First-principles data

TiRuNi₂ (space group P4/mmm, No. 123); HSE06 hybrid DFT (remark: without LO-TO splitting); highest phonon wavenumber at q = 0 (without LO–TO splitting) 271 cm^-1
Ga₅AlP₄As₂ (space group P3m1, No. 156), -2% uniaxial strain along [11-20]; HSE06 hybrid DFT (remark: without LO-TO splitting); highest phonon wavenumber at q = 0 (without LO–TO splitting) 482 cm^-1
Mg₂YSbO₆ (space group R-3, No. 148); r2SCAN+D3(BJ) (remark: without LO-TO splitting); highest phonon wavenumber at q = 0 (without LO–TO splitting) 711 cm^-1
zinc-blende CdTe (space group F-43m), -0.8% uniaxial strain along [110]; PBEsol+D3 (remark: without LO-TO splitting); highest phonon wavenumber at q = 0 (without LO–TO splitting) 158 cm^-1; vs observed: unstrained CdTe (F-43m): highest zone-centre phonon 141 cm⁻¹ (Raman scattering)
Ir3Ga2Al (space group P4/mmm), +1.5% biaxial strain in the (001) plane, other dimensions held; HSE06 hybrid DFT (remark: without LO-TO splitting); highest phonon wavenumber at q = 0 (without LO–TO splitting) 371 cm^-1
ZnO₂ (space group Pa-3, No. 205), +1% biaxial strain in the (001) plane; PET-OMat-S (machine-learned potential) (remark: without LO-TO splitting); highest phonon wavenumber at q = 0 (without LO–TO splitting) 842 cm^-1
La₆LuScO₂ (space group Fm-3m, No. 225), -0.5% biaxial strain in the (001) plane; HSE06 hybrid DFT (remark: without LO-TO splitting); highest phonon wavenumber at q = 0 (without LO–TO splitting) 301 cm^-1
TaMo3S4Se4 (space group P3m1); r2SCAN+D3(BJ) (remark: without LO-TO splitting); highest phonon wavenumber at q = 0 (without LO–TO splitting) 456 cm^-1
Sc₂AsPO₆ (space group R3m, No. 160); r2SCAN meta-GGA (remark: without LO-TO splitting); highest phonon wavenumber at q = 0 (without LO–TO splitting) 850 cm^-1
Mg₃Zn₂Cu (space group Cmmm, No. 65), on the lattice of Mg3Au2Cu; DFT (PBEsol) (remark: without LO-TO splitting); highest phonon wavenumber at q = 0 (without LO–TO splitting) 266 cm^-1
Li₂LaGaO₄ (space group I-42m, No. 121), on the lattice of Li2LaAlO4; MACE-MPA-0 (machine-learned potential) (remark: without LO-TO splitting); highest phonon wavenumber at q = 0 (without LO–TO splitting) 605 cm^-1
HfS₂ (space group P6₃mc, No. 186); HSE06+D3(BJ) (remark: without LO-TO splitting); highest phonon wavenumber at q = 0 (without LO–TO splitting) 350 cm^-1; vs observed: HfS2 (1T, P-3m1): highest zone-centre phonon 340.2 cm⁻¹ (300 K, Raman scattering)
Sc₂AuGa₃ (space group P3m1, No. 156); DFT (PBEsol) (remark: without LO-TO splitting); highest phonon wavenumber at q = 0 (without LO–TO splitting) 248 cm^-1
CdCo3O4 (space group R-3m); r2SCAN meta-GGA (remark: not the ground state; doubtful: the run may have ended in a false, metastable or unconverged electronic or spin state; without LO-TO splitting); highest phonon wavenumber at q = 0 (without LO–TO splitting) 478 cm^-1
BaMg₂Cu₂ (space group I4/mmm, No. 139), -0.75% uniaxial strain along [001]; r2SCAN meta-GGA (remark: without LO-TO splitting); highest phonon wavenumber at q = 0 (without LO–TO splitting) 242 cm^-1
TlCdFI₂ (space group P2₁/m, No. 11), on the lattice of TlCdFBr2; rVV10 (remark: without LO-TO splitting); highest phonon wavenumber at q = 0 (without LO–TO splitting) 322 cm^-1
Li8Al (space group I4/mmm), on the lattice of Ag8Al; DFT (PBEsol) (remark: without LO-TO splitting); highest phonon wavenumber at q = 0 (without LO–TO splitting) 383 cm^-1
ordered Hf₀.₅Zr₀.₅GeO₄ (space group Cm, No. 8), at 15 GPa; DFT (PBEsol) (remark: without LO-TO splitting); highest phonon wavenumber at q = 0 (without LO–TO splitting) 851 cm^-1
TaCuSi2 (space group P4/nmm), on the lattice of HfCuSi2; HSE06 hybrid DFT (remark: without LO-TO splitting); highest phonon wavenumber at q = 0 (without LO–TO splitting) 340 cm^-1
ordered In₀.₁₂₅Ga₀.₈₇₅Se₀.₇₅S₀.₂₅ (space group P3m1, No. 156), +2% uniaxial strain along [11-20], other dimensions held; MACE-MPA-0+D3(BJ) (machine-learned potential) (remark: without LO-TO splitting); highest phonon wavenumber at q = 0 (without LO–TO splitting) 301 cm^-1
Hf₃PtSe₈ (space group P-3m1, No. 164), +1.6% biaxial strain in the (0001) plane, other dimensions held; rVV10 (remark: without LO-TO splitting); highest phonon wavenumber at q = 0 (without LO–TO splitting) 213 cm^-1
CdPb₃Se₂STe (space group Cm, No. 8), on the lattice of CdHg3Se2STe; r2SCAN meta-GGA (remark: without LO-TO splitting); highest phonon wavenumber at q = 0 (without LO–TO splitting) 253 cm^-1
NiPt₃Cu₈ (space group P-3m1, No. 164); PET-OMat-S (machine-learned potential) (remark: without LO-TO splitting); highest phonon wavenumber at q = 0 (without LO–TO splitting) 241 cm^-1
MgInAlSe4 (space group I-4); PET-OMat-S (machine-learned potential) (remark: without LO-TO splitting); highest phonon wavenumber at q = 0 (without LO–TO splitting) 353 cm^-1